DFT results

Pd4Au4Ag intermetallic (I4/mmm, tetragonal), (100) slab, d_slab = 4.2 Å by rev-vdW-DF2 (remark: doubtful) -> density of states within about 0.2 eV of the Fermi energy 0.977 states/eV per atom
NiSbAs (Pmn21), (100) surface, 9.3 Å film by DFT (LDA) -> vacuum work function 4.8 eV
Mo2Ga2C (molybdenum gallium carbide) (P6_3/mmc, hexagonal), Ti_Mo, 1 out of 16 by DFT-HSE06 (remark: doubtful) -> ΔE_sub -1.5 eV
TiTaW14 intermetallic (Cmmm, orthorhombic) by DFT-r2SCAN -> density of states within about 0.4 eV of the Fermi energy 0.385 states/eV per atom
GeAs2Te4 (R-3m, rhombohedral) by DFT-r2SCAN (remark: doubtful: the gap is so narrow that the bands may be inverted) -> hole conductivity effective mass (directional harmonic mean) 0.158 m_0
Cu3AsSe4 (I-42m), Pd substituting for As, 1 in 4 by r²SCAN+rVV10 -> density of states within about 0.4 eV of the Fermi energy 0.425 states/eV per atom
tantalum triselenide (P2_1/m, monoclinic), Mg_Ta (site 2 of 2), 1 out of 8 by r²SCAN+rVV10 -> a 9.924 Å, b-axis lattice constant 3.522 Å, c-axis lattice parameter 10.54 Å, mean distance between the dopant and its 8 nearest neighbours 2.818 Å, change in cell volume per atom 1.201 %
RuCoAl2 intermetallic (Pmm2, orthorhombic), neutral C_i, 24-atom simulation cell, with respect to the elemental phases by DFT-PBEsol -> formation energy 1.8 eV
In3AgPdIrY3 (P3, trigonal), neutral V_In, cell size N_atoms = 27 by DFT-PBEsol -> density of states within about 0.4 eV of the Fermi energy 0.569 states/eV per atom
Pb3SnS4 (lead tin sulfide) (P2_1/m, monoclinic), (010) slab, d_slab = 4.1 Å by r²SCAN+rVV10 -> E_surf 0.3 J m⁻²
LaTi2Ir2 (I4/mmm), neutral Ir-on-Ti antisite, 25-atom cell, from the pure elements by DFT-PBEsol -> formation energy 0.9 eV
La2IrNi4Sb3 (P-4m2), Sn substituting for Sb (4-fold site), 8.33% Sn by DFT-r2SCAN -> a 4.327 Å, c-axis lattice parameter 10.29 Å, mean distance between the dopant and its 4 nearest neighbours 2.587 Å, change in cell volume per atom 0.049 %
Na2MgSnSe4 (sodium magnesium tin selenide) (I-4, tetragonal), (100) slab, d_slab = 6.9 Å by HISS -> valence band maximum below the vacuum level 6.7 eV
SrIrSi (strontium iridium silicide) (P4/nmm, tetragonal) by MACE-MPA-0 (machine-learned potential) (remark: doubtful: it relaxed to a cell whose proportions differ from the given one's by over 8%) -> single-crystal elastic constant C44 33.21 GPa, Poisson's ratio (Voigt–Reuss–Hill average) 0.156, longitudinal wave speed cL in a polycrystal 3.436 km s⁻¹, transverse wave speed cT in a polycrystalline solid 2.194 km s⁻¹, Debye characteristic temperature from elastic data 251.2 K
1T-TiSe2 (P-3m1), Re substituting for Ti, 25% Re by HLE17 -> density of states within about 0.4 eV of the Fermi energy 0.608 states/eV per atom
Ti3MoAl2 intermetallic (P-3m1, trigonal) by DFT-PBEsol -> density of states within about 0.4 eV of the Fermi energy 0.584 states/eV per atom
Pt2Ta2SiGe (Pm, monoclinic) by DFT-r2SCAN -> theoretical density 14.95 g cm⁻³, avg. NN distance rNN 2.525 Å, average nearest-neighbor distance around Ge (CN = 11) 2.799 Å, average nearest-neighbor distance around Si (CN = 11) 2.787 Å
Hf3TiPt6Ni6 intermetallic (Fmm2, orthorhombic) by MACE-MPA-0 (machine-learned potential) -> enthalpy of formation -0.8 eV atom⁻¹
Sn3HfS7Se (R3m, rhombohedral), neutral V_S (site 1 of 3), 24-atom simulation cell, with respect to the elemental phases by MACE-MPA-0+D3(BJ) (machine-learned potential) -> formation energy 1.9 eV
Pt10NiPd intermetallic (Cm, monoclinic) by DFT-PBEsol -> magnetic moment 0.2 μ_B/atom
Pd3AgZn (C2/m), neutral C interstitial, 30-atom cell by DFT-PBEsol -> density of states within about 0.4 eV of the Fermi energy 0.418 states/eV per atom
Ba2MgUO6 (Fm-3m), K substituting for Ba, 1 in 8 by LDA+SOC -> ΔE_sub 3.9 eV
Co6ZrSi4 (cobalt zirconium silicide) (P-6m2, hexagonal) by HSE12s -> density of states within about 0.4 eV of the Fermi energy 0.226 states/eV per atom
CsSrBr3 (R-3), (11-20) surface, 8.1 Å film by DFT-r2SCAN -> calculated energy gap 4.9 eV
FeCoPt (I4mm), (110) surface, 3.8 Å film by HSEsol (remark: doubtful: the cells may be in different spin or electronic states, so their differences needn't come from the stated change) -> vacuum work function 4.7 eV
Y5NiAu4 intermetallic (P4/mmm, tetragonal), (110) slab, d_slab = 5.0 Å by DFT-HSE06 -> density of states within about 0.2 eV of the Fermi energy 0.797 states/eV per atom
MnCoPtGa (F-43m) by HSEsol -> calculated energy gap 0.0 eV
BiIO4 (Pca21), Se substituting for O (site 2 of 4), 1 in 16 by MACE-MPA-0+D3(BJ) (machine-learned potential) -> ΔE_sub 2.9 eV
La2PtAs2 (lanthanum platinum arsenide) (P6_3/mmc, hexagonal) by DFT-HSE06 -> density of states within about 0.4 eV of the Fermi energy 0.138 states/eV per atom
gadolinium monosilicide (Pnma, orthorhombic) by DFT-PBEsol -> a 7.891 Å, b-axis lattice constant 3.834 Å, c-axis lattice parameter 5.692 Å, theoretical density 7.147 g cm⁻³, avg. NN distance rNN 2.708 Å, minimum distance between any two atoms 2.463 Å [lab value: a = 7.973, b = 3.858, c = 5.753 Å (diffraction, on the paper's own axes), density 6.976 g/cm³ (X-ray)]
SnTaNbO6 (tin tantalum niobium oxide) (Cm, monoclinic) by DFT-PBEsol -> hole conductivity effective mass (directional harmonic mean) 1.850 m_0
2H-tantalum diselenide, Hf_Ta, 1 out of 8 by vdW-DF-C09 -> ΔE_sub -0.9 eV